Simulation summary

According to DFT (PBE), the (11$\bar{2}$0) face of hexagonal TaN in P$\bar{6}$m2, No. 187 (8.7 Å film) has a vacuum work function of 4.4 eV. Measurements on TaN (phase not stated) find a work function of 4.3 eV (film, approximate, gate metal).
At the r2SCAN+SOC level, the (1 0 0) face of tetragonal Na$_2$Au in I4/mcm, No. 140 (7.4 Å film) shows a vacuum work function of 2.5 eV.
At the DFT (LDA) level, the (1 0 0) face of beta-Sn in I4$_1$/amd, No. 141 (17.5 Å film) shows a vacuum work function of 4.4 eV. Measurements on it find a work function of 4.4 eV ((100) face).
According to DFT (PBE), the (1 0 0) face of tetragonal CaFeCoP$_2$ in I$\bar{4}$m2, No. 119 (5.7 Å film) (remark: doubtful) has a vacuum work function of 4.0 eV.
According to DFT (PBE), the (100) surface of NaPd3 in I4/mmm (5.9 Å film) has a vacuum work function of 3.9 eV.
According to DFT (PBEsol), the (1 1 0) face of orthorhombic CrCoCu in Imm2, No. 44 (10.1 Å film) (remark: doubtful) has a vacuum work function of 5.2 eV.
At the DFT (r2SCAN) level, a two-dimensional (2D) nanosheet of monoclinic ordered MoS$_{0.25}$Se$_{0.25}$Te$_{1.5}$ in Pm, No. 6 (1 layer) (remark: doubtful) shows a vacuum work function of 4.9 eV.
According to DFT (PBE), a neutral germanium vacancy in a sheet of GaGeTe (24-atom cell) (remark: doubtful) has a vacuum work function of 4.6 eV.
According to DFT (PBEsol), the (110) surface of LiMgPtSn in F-43m (6.8 Å film) has a vacuum work function of 4.0 eV.
At the DFT (r2SCAN) level, the (10$\bar{1}$0) face of hcp Pd (9.6 Å film) shows a vacuum work function of 5.2 eV. In the lab, Pd (Fm-3m) shows a work function of 5.12 eV (given as chemical potential of solid metal).
At the WC level, a two-dimensional (2D) nanosheet of ordered FeS$_{0.5}$Se$_{0.5}$ shows a vacuum work function of 4.9 eV.
According to DFT (PBE), a sheet of Ta3Se5S (remark: doubtful) has a vacuum work function of 4.6 eV.
At the DFT (PBEsol) level, phosphorus-site silicon in a sheet of Fe$_2$PCl (25% Si) (remark: doubtful) shows a vacuum work function of 5.2 eV.
According to DFT (PBEsol), a two-dimensional (2D) nanosheet of TiSnSe$_2$S$_2$ has a vacuum work function of 6.0 eV.
According to DFT (LDA), a (100) film of MgPb (about 11 Å thick (on the ordered crystal's own axes), with Zn for the outermost Mg) has a vacuum work function of 4.3 eV.
At the PBE+D3(BJ) level, a two-dimensional (2D) nanosheet of monoclinic ordered ZrSSe$_{0.5}$Te$_{0.5}$ in Pm, No. 6 (2 layers) shows a vacuum work function of 4.9 eV.
According to RPBE, the (1 1 1) face of cubic NbCd$_3$ in Pm$\bar{3}$m, No. 221 (12.2 Å film) has a vacuum work function of 3.9 eV.
At the DFT (LDA) level, the (1 1 0) face of TiN (8.9 Å film) shows a vacuum work function of 3.5 eV. In the lab, TiN (Fm-3m) shows a work function of 4.7 eV.
At the WC level, S substituting for Te (5-fold site) in a sheet of LaTe3 (1 in 24) shows a vacuum work function of 5.3 eV.
At the DFT (r2SCAN) level, the (1 1 0) face of tetragonal TaTe$_4$ in P4/mcc, No. 124 (13.8 Å film) shows a vacuum work function of 4.0 eV.
According to DFT (PBE), the (0 1 0) face of orthorhombic TaTiO$_4$ in Cmmm, No. 65 (6.8 Å film) has a vacuum work function of 4.0 eV.
At the r2SCAN+D3(BJ) level, a two-dimensional (2D) nanosheet of 4Ha-NbSe$_2$ (4 layers) shows a vacuum work function of 5.7 eV. Experimentally, NbSe2 (P63/mmc) has a work function of 5.9 eV.
At the DFT (PBEsol) level, the (10$\bar{1}$0) face of hexagonal HfN in P6$_3$/mmc, No. 194 (5.4 Å film) shows a vacuum work function of 3.8 eV. When HfN (Fm-3m) is measured, the work function is 3.7 eV.
At the DFT (PBEsol) level, the (1 0 0) face of tetragonal Ga$_2$AlAsSb$_2$ in I$\bar{4}$m2, No. 119 (5.3 Å film) shows a vacuum work function of 4.4 eV.